First-principles data

GeSb$_2$Se$_2$Te$_2$ in #8 by HSE06 (remark: doubtful: the step to a band edge, which was taken from another method's bands, may not hold here) → computed band gap E$_g$ 0.27 eV
CdHgS2 in Pmn21, (100) surface, 6.2 Å film by RPBE → electron affinity (EA) 4.05 eV
tetragonal LaC2 in I4/mmm by r2SCAN → unit-cell edge length a 3.948 Å, length of lattice vector c 6.571 Å [observed: a = 3.934, c = 6.572 Å (diffraction)]
Hf$_5$CPN$_3$ in #8 by PET-OMat-S (machine-learned potential) → transverse sound velocity v$_t$ of the polycrystalline aggregate 3.158 km s⁻¹, θ$_D$ from the mean sound velocity 443.1 K
Si$_3$Ge$_2$Sn in #44, (100) surface plane, H-terminated 4.1 Å slab by HSE06 → computed minimum direct band gap 2.302 eV
Sn4SiCGe4 in Imm2 by PBEsol → formation energy per atom 0.31 eV atom⁻¹
rock salt ScP in #225 by PBEsol → unit-cell edge length a 5.251 Å, calculated density 3.483 g/cm³, average nearest-neighbor distance 2.625 Å, shortest nearest-neighbor distance 2.625 Å [observed: a = 5.312 Å (NaCl type), density = 3.28 g/cm³ (X-ray)]
CSi$_7$ in #156, (11$\bar{2}$0) surface plane, 3.6 Å thick by PBEsol → average nearest-neighbor distance 2.105 Å, slab thickness d between the centres of the outermost atoms 2.503 Å, shortest nearest-neighbor distance 1.806 Å
AlGaNiPd in #99 by PET-OMat-S (machine-learned potential) → incompressibility 144 GPa
Al$_5$GaP$_6$ in #8 by HSE06 → computed largest energy gap near the Fermi level 2.291 eV, computed ε(lowest unoccupied) − ε(highest occupied) 2.291 eV
GaInSb$_2$ in #156, (11$\bar{2}$0) surface plane, 8.9 Å thick by PBE+D3 → electron affinity (EA) 3.73 eV
SrPb in Cmcm, (010) surface, 12.2 Å film by PBE (remark: doubtful: it includes the strain energy of another functional's geometry) → surface formation energy 0.30 J/m^2
SnGe4SeTe4 in Cm, neutral Sn-on-Ge antisite (site 2 of 4), 30-atom cell, from the pure elements by r2SCAN (remark: doubtful: it includes the strain energy of another functional's geometry) → defect formation energy -0.31 eV
MoTe$_4$Br in #2, atomically thin sheet, 2L by LDA → valence band maximum below the vacuum level 5.17 eV
4H-Ge in P63/mmc, As substituting for Ge (site 1 of 2), 1 in 32 by r2SCAN (remark: doubtful: it includes the strain energy of another functional's geometry) → energy of substitution 0.44 eV
Al4PAsSb2 in R3m, neutral As vacancy, 32-atom cell by PBE → average outward relaxation of the first-neighbor shell around the defect -0.300 Å, maximum host-atom displacement Δr$_{max}$ 1.023 Å
Ga$_2$InAlSb$_3$As in #6 by revPBE+D3(BJ) → average volume per atom 28.4 Å3/atom
SnSiO$_4$ in #113, (100) surface plane, 4.5 Å thick by LAK (remark: doubtful: it includes the strain energy of another functional's geometry) → surface formation energy 0.48 J/m^2
VTiHf$_2$O$_8$ in #35, neutral vanadium on the Hf site (site 2 of 2), supercell size: 24 atoms by PBEsol → mean density of states in a window of roughly ±0.4 eV centred on E$_F$ 0.325 states/eV per atom, DOS spin polarization near E$_F$ 93.89 %, M$_{tot}$ per cell 2.999 μ_B, highest spin magnetic moment among all atomic sites 1.108 μ_B
Ni3Sb4 in C2/m, (001) surface, 5.2 Å film by PBEsol → electron work function 4.45 eV
NbTa$_2$N$_3$ in #26, neutral Nb$_{\mathrm{Ta}}$ (3-fold site), supercell size: 24 atoms by optB88-vdW → mean density of states in a window of roughly ±0.4 eV centred on E$_F$ 0.127 states/eV per atom
Zr$_3$SiO$_8$ in #65, Nb$_{\mathrm{Zr}}$ (site 2 of 2), substituted fraction x = 1/6 by PBEsol → M$_{tot}$ per cell 1 μ_B, highest spin magnetic moment among all atomic sites 0.656 μ_B
BiSbSe2Te in Cm by PBE+D3(BJ) → average volume per atom 29.0 Å3/atom
Ge₃SSeTe in P3m1 by LDA (remark: doubtful: it includes the strain energy of another functional's geometry) → formation energy per atom -0.23 eV atom⁻¹